DFT results

| crystal | symmetry | system | theory | result | lab value |
|---|---|---|---|---|---|
| tetragonal RbBe4As3 | P4/mmm, no. 123 | constrained to the KBe4As3 lattice | GAM | computed smallest direct gap 0.399 eV | - |
| monoclinic SrC2 (strontium acetylide) | C2/m, no. 12 | constrained to the CaC2 lattice | evGW0@PBEsol | computed smallest direct gap 3.899 eV | - |
| FeIn3 | P42/mnm | - | DFT-HSE06 | computed smallest direct gap 0.871 eV | - |
| α-PbO2-type germanium oxide | - | - | DFT-HSE06 | computed smallest direct gap 4.023 eV | GeO2 (rutile, P42/mnm): band gap 4.68 eV (10 K, optical absorption) |
| cubic Ba2AlTaO6 (barium aluminum tantalate) | Fm-3m, no. 225 | P = 15 GPa | DFT-r2SCAN | computed smallest direct gap 4.196 eV | - |
| monoclinic KHClI | Pm, no. 6 | P = 8 GPa | PBEsol+D3(BJ) | computed smallest direct gap 3.090 eV | - |
| orthorhombic GaBNAs | Pmc2_1, no. 26 | constrained to the GaBNP lattice | HSE12 | computed smallest direct gap 1.203 eV | - |
| trigonal Hf2SnSSe5 | P3m1, no. 156 | under uniaxial strain of +2.4% in the [11-20] direction, other dimensions fixed | GLLB-SC | computed smallest direct gap 1.682 eV | - |
| monoclinic Lu3AlC2F4 | Cm, no. 8 | - | DFT-HSE06 | computed smallest direct gap 2.393 eV | - |
| β-gallia | C2/m, no. 12 | -4.5% (001) biaxial strain, out-of-plane dimension fixed | optB88-vdW | computed smallest direct gap 2.931 eV | unstrained Ga2O3 (β, C2/m): smallest direct gap 4.9 eV (ARPES) |
| cubic SrPdF6 | Fm-3m, no. 225 | +1% (001) biaxial strain | HSEsol | computed smallest direct gap 4.625 eV; energy relative to the unstrained cell 1.687 meV/atom; mean in-plane stress, positive in tension 1.353 GPa | - |
| rhombohedral ScIn2YN4 | R3m, no. 160 | - | DD-RSH-CAM | computed smallest direct gap 2.485 eV | - |
| wurtzite aluminium arsenide | - | - | DD-RSH-CAM | computed smallest direct gap 2.539 eV | AlAs (F-43m): smallest direct gap 3.1 eV |
| rhombohedral ordered Hg0.5Zn0.5Te | R3m, no. 160 | - | DFT-HSE06 | computed smallest direct gap 0.677 eV | - |
| Sb4Se3 | Pnma | at 0.5 GPa | N12-SX | computed smallest direct gap 1.781 eV | - |
| orthorhombic AgBF4 (silver fluoroborate) | Cmcm, no. 63 | - | DFT (LDA) | computed smallest direct gap 2.947 eV | - |
| orthorhombic Sr3PbO4 | Amm2, no. 38 | - | r2SCAN+rVV10 | computed smallest direct gap 2.287 eV | - |
| rhombohedral Ca3GeN3 | R-3, no. 148 | - | r2SCAN+SOC | computed smallest direct gap 1.163 eV | - |
| orthorhombic Ga2AlNP2 | Imm2, no. 44 | -2% (001) biaxial strain | revPBE0 | computed smallest direct gap 1.697 eV | - |
| rhombohedral ordered Sc0.25Ga0.25Al0.5N | R3m, no. 160 | +0.75% (0001) biaxial strain | DD-r2SCANH | computed smallest direct gap 4.330 eV | - |
| Ba2HgO2Br2 | C2/m | +2.4% uniaxial strain along [001] | DSH | computed smallest direct gap 6.461 eV | - |
| rhombohedral Rb2SnCl6 (rubidium hexachlorostannate(IV)) | R-3, no. 148 | - | DSH | computed smallest direct gap 5.864 eV | Rb2SnCl6 (Fm-3m): optical gap 4.42 eV (powder, diffuse reflectance) |
| rhombohedral ordered PbS0.25Se0.5Te0.25 | R3m, no. 160 | -1.5% (11-20) biaxial strain | r2SCANh | computed smallest direct gap 1.028 eV; energy relative to the unstrained cell 4.166 meV/atom; mean in-plane stress, positive in tension -1.528 GPa | - |
| tetragonal AgZn2GaSe4 | I-42m, no. 121 | uniaxially strained by +2.4% along [110] | Hartree-Fock | computed smallest direct gap 7.845 eV | - |